EAM (force field) run on MoTi (space group #65), applied [100]–[010] shear of +1.2% (remark: doubtful: it relaxed to a cell whose proportions differ from the given one's by over 8%) finished: min. optical phonon freq. at Γ (imag. as negative) = 115.0 cm^-1
DFT (PBEsol) run on HfTiCN (space group #123), uniaxial strain ∥ [001]: +0.8% (remark: without LO-TO splitting) finished: top zone-centre optical mode = 621 cm^-1
HSE06@PBE run on Cd2MgSeTe2 (space group #8), uniaxial strain ∥ [010]: +3% finished: computed band gap Eg = 1.8 eV
RPBE run on ordered Ta0.5Nb0.5C (space group #123) finished: cell volume per atom = 11 A^3/atom
DFT (r2SCAN) run on Al2Ni2CoTi (space group #38) finished: formation enthalpy = -0.4 eV/atom
MACE-MPA-0 (machine-learned potential) run on Al6Ni4HfBa (space group #191), uniaxial strain ∥ [1-100]: -3% finished: cell volume per atom = 16 A^3/atom
GFN1-xTB (tight binding) run on Nb2Se3 (space group P21/m), -1.5% biaxial strain in the (001) plane finished: cell volume per atom = 18 A^3/atom; vs experiment: unstrained Nb2Se3 (P21/m): volume = 20.02 Å³/atom (diffraction)
DFT (PBE) run on Cr3KO8 (space group #12) finished: largest atomic spin magnetic moment = 2.662 Bohr magnetons
DFT (PBE) run on TaNb3As2N2 (space group Cm) finished: average DOS within approximately ±0.2 eV of the Fermi level = 0.213 states/eV per atom
PW91 run on antifluorite Ir2P finished: average DOS within approximately ±0.2 eV of the Fermi level = 0.293 states/eV per atom, mean Fermi velocity ⟨vF⟩ = 10.12 10⁵ m/s
WC run on MnBN2 (space group #187) finished: density of states at the Fermi level = 0.169 states/eV per atom, mean Fermi velocity ⟨vF⟩ = 0.809 10⁵ m/s
DFT (r2SCAN) run on B4NP2As (space group Amm2), at 8 GPa (remark: doubtful: the gap is so narrow that the bands may be crossed or inverted) finished: computed minimum direct energy gap = 0.120 eV
HSE06@PBE run on Mg2TlAlI8 (space group Cmmm) finished: computed minimum direct energy gap = 1.625 eV
rev-vdW-DF2 run on SnCdO2 (space group #129) (remark: doubtful) finished: c lattice constant = 8.011 Å
HSE06@PBE run on tetragonal WMgSr2O6, biaxially strained by +1% in the (001) plane finished: computed band gap Eg = 4.8 eV; vs experiment: unstrained WMgSr2O6 (I4/m): optical gap = 3.6 eV (at room temperature, from the onset of optical absorption)
DFT (PBE) run on ZnK6S4 (space group #186) finished: CBM effective mass = 0.35 m0
DFT (PBEsol) run on TiSiN2O (space group #9) finished: D_calc = 2.828 g/cm3, average nearest-neighbor distance = 1.710 Å, unit-cell edge length a = 9.543 Å, cell length b = 5.806 Å, c lattice constant = 5.086 Å, angle between the a and c axes of the conventional cell = 90.10 deg
DFT (PBE) run on NbTiC2 (space group #166) finished: formation enthalpy = -0.8 eV/atom
DFT (PBE) run on Ni3Ca2O5 (space group #71) finished: formation enthalpy = -1.6 eV/atom
non-SCC DFTB (tight binding) run on SiO2 (space group #119), biaxially strained by +0.75% in the (100) plane finished: cell volume per atom = 20 A^3/atom; vs experiment: unstrained SiO2 (P3221): volume = 12.56 Å³/atom (298 K, diffraction)
DFT (r2SCAN) run on Mo3Ru5 (space group Pmm2) finished: average DOS within approximately ±0.2 eV of the Fermi level = 0.993 states/eV per atom
DFT (PBE) run on Co8Nb3Ti (space group #115), biaxially strained by -1.5% in the (001) plane finished: out-of-plane strain ε⊥ for the (001) orientation = 1.408 %
PBE+D3(BJ) run on ordered Hf0.75Ti0.25Te2 (space group #10), biaxially strained by -1.5% in the (001) plane finished: d_max from Ti to its first coordination shell = 2.780 Å, out-of-plane strain ε⊥ for the (001) orientation = 0.756 %
TPSS run on MoV2TiN4 (space group #164), ordered, space group P-3m1, 18% unlike pairs (remark: doubtful: it includes the strain energy of another functional's geometry) finished: total energy with respect to the P3m1 configuration with 9% unlike-atom pairs = -19.88 meV/atom